1. BeCd3S3Se [P3m1], at 1 GPa: SG4 lowest zone-centre optic mode frequency (negative when imaginary) 29.42 cm⁻¹
2. vacancy-ordered double perovskite Cs2ZrBr6: PBEsol+D3(BJ)-ATM V/N 32.3 Å³/atom
3. MgCu2Ga2S5 [Cm]: PET-OMat-S (machine-learned potential) ΔH_f -0.73 eV per atom
4. tetragonal AuAlTe2 [I-42d, No. 122]: DFT-HSE06 calculated VBM–CBM gap 1.15 eV
5. TiNb2Mn [Immm]: DFT-HSE06 (remark: without LO-TO splitting) highest Γ-point phonon frequency 275 cm⁻¹
6. cubic LiTaIrGa [F-43m, No. 216]: DFT-PBEsol static ε_r 31.4
7. rhombohedral K2SnTeO6 [R3, No. 146]: SevenNet-l3i5 (machine-learned potential) V/N 16.2 Å³/atom
8. tetragonal NaCl2 [I4/mmm, No. 139]: DD-RSH-CAM calculated VBM–CBM gap 7.09 eV
9. tetragonal LiHg2BSe4 [I-4, No. 82], -1.5% biaxial strain in the (001) plane: DFT-r2SCAN (remark: doubtful) mean high-frequency relative permittivity 8.299, orientationally averaged refractive index in the long-wavelength limit 2.881
10. tetragonal VCo2Zn [P4/mmm, No. 123], +1.5% shear strain between [110] and [001]: DFT-HSE06 N(E) within ~0.2 eV of E_F 0.579 states/eV per atom, average Fermi velocity 2.941 10⁵ m/s, E_strained − E_unstrained 0.671 meV/atom, tangential stress 1.266 GPa
11. hexagonal Ni6Ge2Si [P-62m, No. 189], +2% biaxial strain in the (0001) plane: PET-OMat-S (machine-learned potential) E_strained − E_unstrained 1.431 meV/atom, half-trace of the in-plane stress tensor (compression negative) 1.377 GPa
12. orthorhombic Bi2TeO6 [Ccce, No. 68], on the lattice of Bi2SeO6: EV93 mean high-frequency relative permittivity 5.612, orientationally averaged refractive index in the long-wavelength limit 2.369
13. rhombohedral LiInO2 [R-3m, No. 166]: TM calculated VBM–CBM gap 2.41 eV [measured: LiInO2 (I41/amd): optical gap 4.0 eV (from a Tauc plot, at an unstated temperature, by diffuse reflectance, on a powder)]
14. Au2PdZn [P4/mmm]: DFT-HSE06 elastic modulus C33 151.2 GPa, elastic modulus C44 69.55 GPa, polycrystalline Poisson's ratio ν (Hill average) 0.415, longitudinal wave velocity of the polycrystalline aggregate 3.463 km s⁻¹, polycrystalline transverse sound velocity 1.318 km s⁻¹, θ_D from elastic constants 176.9 K
15. monoclinic CdHgZn4S4Se2 [Cm, No. 8]: TM (remark: doubtful) direction-averaged hole mass m_h (harmonic mean) 0.307 m0
16. orthorhombic RbKAlF5 [Pmmm, No. 47], +1.5% shear strain between [010] and [100]: DFT-PBEsol lowest zone-centre optic mode frequency (negative when imaginary) 70.75 cm⁻¹, mean high-frequency relative permittivity 1.911, orientationally averaged refractive index in the long-wavelength limit 1.383